First-principles data

| Formula | Space group | System | Functional | Result | experiment |
|---|---|---|---|---|---|
| Y₃Se₂S₂ | C2/m, #12 | - | r²SCAN | atomic volume 26.8 Å³ per atom | - |
| coesite (SiO2) | C2/c | -2% biaxial strain in the (100) plane | r²SCAN | me* 0.47 m₀ | SiO2 (amorphous): electron mass = 0.5 m_e (film, tunnelling effective mass, thermally grown thin oxide, Fowler-Nordheim tunnelling) |
| TaW7 | P4/mmm | - | PET-OMat-S (machine-learned potential) | atomic volume 16.4 Å³ per atom | - |
| Zr2TiCu3 | P4/mmm | - | SevenNet-l3i5 (machine-learned potential) | ΔHf -0.10 eV atom⁻¹ | - |
| Ni₅Au₃ | I-4m2, #119 | spins ferromagnetic | HISS | average DOS within approximately ±0.4 eV of the Fermi level 0.252 states/eV per atom; degree of spin polarisation around EF -13.60 %; maximum local spin moment 0.950 μ_B | - |
| C₁₈H₁₄O₂Se₂ | P-1, #2 | - | sX-LDA | theoretical bandgap energy 0.84 eV | - |
| Ga₄In₃Sb₃As₄ | R3m, #160 | -2% biaxial strain in the (10-10) plane | r²SCAN | E_strained − E_unstrained 8.262 meV atom⁻¹; average in-plane normal stress (+ tensile, − compressive) -2.324 GPa | - |
| GaAgSe₂O₈ | C2/m, #12 | +3.6% uniaxial strain along [001] | HSE06 | me* 0.43 m₀ | - |
| TaWMo3 | Cm | -2.4% biaxial strain in the (001) plane | r²SCAN | average DOS within approximately ±0.2 eV of the Fermi level 0.448 states/eV per atom; E_strained − E_unstrained 23.41 meV atom⁻¹; average in-plane normal stress (+ tensile, − compressive) -9.723 GPa | - |
| orthorhombic Bi₂Se₃ | - | - | PET-OMat-S (machine-learned potential) | atomic volume 30.3 Å³ per atom | volume = 28.11 Å³/atom (diffraction) |
| Ir₈Re | I4/mmm, #139 | - | LDA | average DOS within approximately ±0.2 eV of the Fermi level 0.741 states/eV per atom | - |
| V₂CaO₆ | C2/m, #12 | - | HSE06 | theoretical smallest valence-to-conduction band gap at the same k-point 4.634 eV | - |
| C₁₀H₇P₃ | P-1, #2 | - | B3LYP | theoretical smallest valence-to-conduction band gap at the same k-point 2.918 eV | - |
| Al₆Ga₂Fe | P-62m, #189 | - | WC | ΔHf -0.13 eV atom⁻¹ | - |
| ScLa₅As₆ | C2/m, #12 | - | r²SCAN | mean bond length between the As site and its 6 nearest neighbours 3.047 Å | - |
| Cu₂W₃Ta | Cmmm, #65 | -3% uniaxial strain along [010] | r²SCAN | average DOS within approximately ±0.2 eV of the Fermi level 0.637 states/eV per atom; E_strained − E_unstrained 10.53 meV atom⁻¹; uniaxial stress (+ tensile, − compressive) -7.284 GPa | - |